When MoSiC2 (space group P3m1) (+3% biaxial strain in the (10-10) plane) is calculated with r²SCAN, the lowest zone-centre optic mode frequency (negative when imaginary) is 166.5 cm-1.

When Cs1 I3 Pb1 (space group #38) is calculated with GGA-PBE (remark: doubtful: it includes the strain energy of another functional's geometry), the relative energy E_rel (reference: Pnma structure) is 16.73 meV atom⁻¹.

When matlockite PbFCl (at 1 GPa) is calculated with r²SCAN, the lattice constant a is 4.089 Å, the lattice constant c is 7.191 Å, the calculated density is 7.228 g/cm3, the average nearest-neighbor distance is 2.708 Å, the smallest first-neighbour distance of lead is 2.526 Å and the longest center-to-vertex distance in the Pb coordination polyhedron is 2.526 Å. In experiments on PbFCl (tetragonal, P4/nmm) at ambient pressure, the density is 7.05 g/cm³ (298 K). In experiments on PbFCl (matlockite, P4/nmm) at ambient pressure, a = 4.1, c = 7.22 Å (single crystal, X-ray rotation and Laue).

We ran PBEsol+D3(BJ) on alpha-CuInSe2 (+2.25% uniaxial strain along [110]) and found that its volume per atom is 23.5 A^3/atom. In experiments on unstrained CuInSe2 (I-42d), the volume is 24.30 Å³/atom (293 K, diffraction).

We ran rev-vdW-DF2 on Mn1 P1 Se3 (space group #12) (on the lattice of MnPTe3) and found that its calculated band gap is 0.19 eV. When unstrained Mn1 P1 Se3 (R-3) is measured, the optical gap is 2.5 eV.

When C3 Pb1 Si2 (space group #156) is calculated with GW (G₀W₀@PBE), the calculated band gap is 1.10 eV.

We ran r²SCAN on MgCoNbO4 (space group P4122) and found that its largest atomic spin magnetic moment is 2.560 Bohr magnetons.

We ran r²SCAN on I1 Ta2 (space group #12) and found that its volume per atom is 21.4 A^3/atom.

We ran PBEsol+D3(BJ) on In8 S1 Se6 Te1 (space group #160) (-3% biaxial strain in the (0001) plane, other dimensions held) and found that its effective mass of electrons is 0.09 mₑ.

When orthorhombic PtSi (space group #62) (at 3 GPa) is calculated with GGA-PBEsol, the lattice constant a is 5.556 Å, the b-axis length is 3.588 Å, the lattice constant c is 5.888 Å, the calculated density is 12.63 g/cm3, the average nearest-neighbor distance is 2.417 Å and the smallest first-neighbour distance of silicon is 2.417 Å. When PtSi (Pnma) at ambient pressure is measured, the density is 12.4 g/cm³ (300 K). When PtSi (Pnma) is measured, a = 5.577, b = 3.587, c = 5.916 Å (diffraction, on the paper's own axes).

When Ge1 O8 Si1 Zr2 (space group #35) is calculated with GGA-PBE, the volume per atom is 11.0 A^3/atom.

When Ge1 Sn1 Te2 (space group #123) (-1% biaxial strain in the (100) plane) is calculated with GGA-PBE, the strain-induced change in total energy is 1.353 meV atom⁻¹ and the mean in-plane stress (negative in compression) is -0.791 GPa.

When Fe1 Li2 Te2 (space group #115) (spins alternating (001) planes) is calculated with GGA-PBE, the volume per atom is 25.7 A^3/atom.

We ran GGA-PBE on LaYSc2O6 (space group P-3m1) and found that its volume per atom is 14.5 A^3/atom.

When Ge1 O4 Zr1 (space group #166) (on the lattice of HfZrO4) is calculated with GGA-PBEsol, the effective mass of electrons is 0.40 mₑ.

When Co2 Ir1 Pt1 Si4 (space group #6) (on the lattice of IrCo2NiSi4) is calculated with GGA-PBEsol, the average nearest-neighbor distance is 2.272 Å and the average Pt-site bond length (6 nearest neighbors) is 2.427 Å.